[revTPSS] ZrGeSi2O8 (P3m1): computed Eg (direct) = 4.670 eV
[PET-OMAD-S (machine-learned potential)] Si5C3Ge2 (R3m): bulk elastic modulus = 127 GPa
[MACE-MPA-0 (machine-learned potential)] Hf2YLiO6 (P4/mmm): V/N = 13 Å³ per atom
[DFT (r2SCAN)] chromium nitride (I4/mmm), -1.2% biaxial strain in the (001) plane: density of states N(E) averaged over approximately EF ± 0.4 eV = 0.191 states/eV per atom, largest local spin magnetic moment μ_spin = 2.484 μ_B; vs observed: unstrained CrN (NaCl type): ordered moment = 2.4 μB (for Cr, low temperature, neutron diffraction)
[DFT-PBE] Sn2ZrHfO8 (Pmmm): me* = 0.30 m₀
[MACE-MPA-0+D3(BJ) (machine-learned potential)] BaSrTi2O6 (Pmm2): enthalpy of formation = -3.4 eV per atom
[DFT-PBEsol] ferrous chloride (C2/m), +3% biaxial strain in the (001) plane (remark: not the ground state): total magnetic moment per atom = 0.0 Bohr magnetons per atom; vs observed: unstrained FeCl2 (R-3m): saturation moment per atom = 1.467 μB (single crystal, in a saturating field, 4.2 K, saturation magnetisation above the metamagnetic transition)
[DFT-PBEsol] Zn4PbS5 (R3m): me* = 0.93 m₀